Tl5F3Br2(010) slab (C2/m), 6.4 Å slab
functional: HSE06
valence band maximum below the vacuum level: 5.8 eV

PbSnSSe (P2/m), neutral Pb monovacancy (next to 4 S and 2 Se), 32-atom host supercell, chemical potentials taken from the elemental phases
functional: GGA-PBEsol
remark: doubtful
defect formation energy: 1.3 eV

Ir2NiO6(100) slab (P42/mnm), 6.6 Å slab
functional: GGA-PBEsol
net magnetic moment μ: 0.2 Bohr magnetons per atom

SrMg3Hf2Zr2Sb8 (C2/m)
functional: HSE06
remark: doubtful: it includes the strain energy of another functional's geometry
mixing energy relative to Mg2HfZrSb4 and Sr2HfZrSb4 in the P2/m structure: 29.13 meV/atom

Na2UO3(010) slab (C2/m), 5.1 Å slab
functional: HSE06
highest spin magnetic moment among all atomic sites: 1.113 μB

MnAl2 (Fddd), (010) surface, 5.9 Å film
functional: GGA-PBEsol
surface energy per unit area: 2.2 J/m²

CeRuAsO (P4/nmm)
functional: HSE06
calculated bandgap energy: 0.0 eV

Rb2KTcO4 (I-4)
functional: SevenNet-l3i5 (machine-learned potential)
arithmetic mean of the Voigt and Reuss shear moduli: 6.78 GPa
polycrystalline Young's modulus (Hill): 18.64 GPa
C11: 51.82 GPa
C12: 14.30 GPa
C13: 19.14 GPa
C33: 26.11 GPa

Y2SSeH2 (P-3m1), (11-20) surface, 5.6 Å film
functional: SG4
conduction band minimum below the vacuum level: 3.0 eV

Ba10Sr5O13Br2 (C2/m), close pair
functional: HSE06
remark: doubtful: it includes the strain energy of another functional's geometry
pair binding energy (negative = bound): -0.558 eV

W2B3(100) slab (Imm2), 7.6 Å slab
functional: r²SCAN
WF: 5.1 eV

CdZn3STe3 (Pmm2), Bi-on-Te substitution (next to 2 Cd and 2 Zn), sublattice concentration 1/12
functional: r²SCAN
cell spin magnetic moment: 1 μB
highest spin magnetic moment among all atomic sites: 0.248 μB

kesterite-type Cu2ZnGeS4, Ni-on-Cu substitution (site 2 of 2), 25% Ni doping
functional: PBE0
remark: doubtful: the step to a band edge, which was taken from another method's bands, may not hold here
calculated max. energy gap near EF: 2.277 eV
calculated energy gap between occupied and unoccupied states: 2.277 eV
experimental value: undoped Cu2ZnGeS4 (I-4): band gap 2.25 eV (single crystal, spectroscopic ellipsometry at room temperature)

Mg3WRh4 (I4/mmm)
functional: MACE-MPA-0 (machine-learned potential)
K0: 145 GPa

Cu2CdSiSe3Te(010) slab (Cm), 8.2 Å slab
functional: GGA-PBEsol
surface energy per unit area: 0.5 J/m²

Rb2RhCo2S4 (Fmmm), Fe-on-Co substitution, sublattice concentration 1/8
functional: r²SCAN
cell spin magnetic moment: 13 μB
highest spin magnetic moment among all atomic sites: 2.320 μB

Al2TeSe4 (I4/m)
functional: GGA-PBEsol
formation energy from the elements: -0.6 eV per atom

LiCd2GaSe2S2 (Fmm2)
functional: r²SCAN-L
volume per atom: 24 Å³ per atom

MnAu2Ga(110) slab (Fm-3m), 6.7 Å slab
functional: HSE06
DOS near EF (about ±0.2 eV): 0.336 states/eV per atom
spin polarization around the Fermi energy: 2.82 %
highest spin magnetic moment among all atomic sites: 4.544 μB

Zr2Ni2GaSb(110) slab (I-42d), 4.2 Å slab
functional: GGA-PBEsol
surface energy per unit area: 1.9 J/m²

Ga2SSeTe(010) slab (Cc), 6.9 Å slab
functional: sX-LDA
calculated bandgap energy: 1.5 eV

ZnAs2(001) slab (P43212), 9.7 Å slab
functional: HSE06
calculated Eg (direct): 2.159 eV
experimental value: bulk ZnAs2 (P21/c): band gap 0.92 eV

MgSnF6 (R-3), Bi substituting for Sn, 1 in 4
functional: optB86b-vdW
remark: doubtful: differences from other cells or methods may come from unequal k-meshes, smearings or other settings
highest spin magnetic moment among all atomic sites: 0.230 μB

Hf4Ni4BiSb3 (Fmm2)
functional: N12
remark: doubtful: it includes the strain energy of another functional's geometry
formation energy from the elements: -0.5 eV per atom